- lutetium niobate (space group P2/c): WC calculated band gap 3.29 eV
- Au$_2$NbCd (space group P4/mmm): optB86b-vdW calculated band gap 0.00 eV
- In$_4$N$_2$PAs (space group I$\bar{4}$), (001) plane strained biaxially by +1.5%: PBEsol calculated band gap 0.00 eV
- InAl2N3 (space group P-3m1), at 9 GPa: HSE06 calculated band gap 4.12 eV
- ScBiO3 (space group C2/m): DD-r²SCANH calculated band gap 3.88 eV
- β-yttrium disilicate (space group C2/m), (001) plane strained biaxially by -2%: r2SCAN calculated band gap 5.65 eV
- YLiTe$_2$ (space group P$\bar{3}$m1): WC+SOC calculated band gap 0.58 eV
- AlRuW$_2$ (space group Cmmm): rSCAN calculated band gap 0.00 eV
- InB$_4$NP$_4$ (space group R3m), lattice fixed to that of InB$_4$NAs$_4$: PBEsol calculated band gap 0.48 eV
- BaSrMgB2S6 (space group Cm), -2% biaxial strain in the (100) plane: r2SCAN calculated band gap 1.94 eV
- Sc$_4$Ni$_3$Mg (space group Im$\bar{3}$m): LDA calculated band gap 0.00 eV
- AuAg$_2$RbS$_2$ (space group C2/m): HSE12 calculated band gap 3.03 eV
- A15 IrMo$_3$, +1% axial strain in the [111] direction: HSE06 calculated band gap 0.00 eV; vs measured: unstrained IrMo3 (Pm-3n): band gap 0 eV (a metal, no gap)
- Au$_4$NaKRb$_2$Se$_2$S$_2$ (space group Imm2): PBE0 calculated band gap 3.25 eV
- In$_2$La$_4$CaSrN$_2$ (space group I4/mmm), +2.4% axial strain in the [110] direction: r²SCAN+SOC calculated band gap 0.00 eV
- Zn$_2$HgCdTe$_2$Se$_2$ (space group P2): LDA (remark: doubtful: the gap is so narrow that the bands may be crossed or inverted) calculated band gap 0.02 eV
- InBa$_3$O (space group Pm$\bar{3}$m): PBEsol calculated band gap 0.00 eV
- CdCu$_2$GeSe$_2$S$_2$ (space group P1): HSE06 calculated band gap 1.26 eV
- Cu3Au-type CdPt$_3$, (001) plane strained biaxially by +1.6%: PBEsol calculated band gap 0.00 eV
- MoW$_2$Si (space group P4$_2$/mmc): HSE06 calculated band gap 0.00 eV
- In$_2$CdGeN$_4$ (space group I$\bar{4}$2m): HSE06 calculated band gap 1.23 eV
- antifluorite lithium oxide: PBEsol calculated band gap 4.88 eV; vs measured: band gap 8.0 eV
- Ca$_3$Sb$_2$S$_4$Te$_2$ (space group R$\bar{3}$m), (0001) plane strained biaxially by -1.5%: r²SCAN+D3(BJ) calculated band gap 1.49 eV
- LaRh2PdB (space group P4/mmm): r2SCAN calculated band gap 0.00 eV
- InCsBr$_3$ (space group Fm$\bar{3}$m): SCAN+rVV10 calculated band gap 0.84 eV
- Sn$_3$Mg (space group I4/mmm): HSE06 calculated band gap 0.00 eV
- AsOF (space group Pna2$_1$): revPBE0 calculated band gap 6.28 eV
- AlGa$_2$InSb$_4$ (space group P$\bar{4}$2m), (001) plane strained biaxially by +2%: evGW@r²SCAN calculated band gap 0.61 eV
- GaCd$_2$AgSe$_4$ (space group I$\bar{4}$2m), lattice fixed to that of AgCd$_2$InSe$_4$: HSE06 calculated band gap 1.30 eV; vs measured: unstrained GaCd2AgSe4 (phase not stated): band gap 1.7 eV (293 K, approximate value)
- ZrHf2B6 (space group P6/mmm): PBEsol calculated band gap 0.00 eV
- Sc$_2$RbBr$_7$ (space group Cmmm): DD-PBE0 calculated band gap 3.70 eV
- SnPdSb$_2$ (space group Cmmm): LDA calculated band gap 0.00 eV